Compound	Space group	System	expt.	Method	Result
AlB2-type TaB2	P6/mmm	compare: elements	volume = 8.81 Å³/atom (diffraction), formation enthalpy = -209.3 kJ/mol (hexagonal)	RPBE	GGA-RPBE atomic volume 9.35 Å³ per atom; RPBE formation energy -0.634 eV per atom
zinc titanium nitride	P3m1	compare: structure	-	RPBE	GGA-RPBE atomic volume 11.06 Å³ per atom; RPBE formation energy -0.637 eV per atom
Ca2Si	Fm-3m	compare: structure	Ca2Si (Pnma): formation enthalpy = -168 kJ/mol (powder, 298 K, Knudsen effusion mass spectrometry and microbalance)	RPBE	GGA-RPBE atomic volume 31.72 Å³ per atom; RPBE formation energy -0.434 eV per atom
CuFe$_3$O$_6$	R3	compare: mixture	-	RPBE	GGA-RPBE atomic volume 10.25 Å³ per atom; RPBE formation energy -0.940 eV per atom; largest atomic magnetic moment calculated with the RPBE functional 3.33 μ_B
CsInTe$_3$	P2$_1$/c	compare: mixture	-	RPBE	GGA-RPBE atomic volume 56.05 Å³ per atom; RPBE formation energy -0.624 eV per atom
HfZrCo4	F-43m	compare: unasked	-	RPBE	GGA-RPBE atomic volume 14.04 Å³ per atom; RPBE formation energy -0.315 eV per atom; largest atomic magnetic moment calculated with the RPBE functional 0.82 μ_B
ScOs$_2$	Fd-3m	compare: structure	-	RPBE	GGA-RPBE atomic volume 17.07 Å³ per atom; RPBE formation energy -0.305 eV per atom
InHf2NbO8	P1	compare: mixture	-	RPBE	GGA-RPBE atomic volume 12.83 Å³ per atom; RPBE formation energy -2.641 eV per atom